Calculated properties

crystal & symmetry & case & method & theoretical VBM–CBM gap [eV] & observed \\
\hline
(100) Cu2Zn surface & C2/m & 11.8 Å thick film & LDA & 0.00 & - \\
Bi & - & (11-20) slab, with a thickness of about 14 Å & GGA-PBE & 0.00 & - \\
Al6As2PSb3 & P31m & - & HSEsol & 0.91 & - \\
(11-20) ordered Sn0.5Ge0.5S0.5Se0.5 surface & R3m & 6.0 Å thick film & HSE06@PBE & 0.79 & - \\
(010) InSe surface & Pnnm & 5.5 Å thick film & PBE+D3(BJ) & 0.00 & bulk InSe (γ, R3m): band gap 1.25 eV (single crystal, 298 K, PL peak energy, exfoliated multilayer flake about 20 nm thick, photoluminescence) \\
trigonal YOF & - & - & HSE06@PBE & 6.83 & band gap 7.2 eV (powder) \\
CuSnP2 & I-42d & (110) surface, 3.9 Å film & LDA & 0.00 & - \\
(0001) hexagonal Na3Bi surface & P63/mmc & 19.2 Å thick film & HSEsol & 0.41 & Na3Bi (bilayer (two triple layers), (001) oriented, P63/mmc): band gap 0.41 eV (few layers, film, 2 layers, 5 K, scanning tunnelling spectroscopy) \\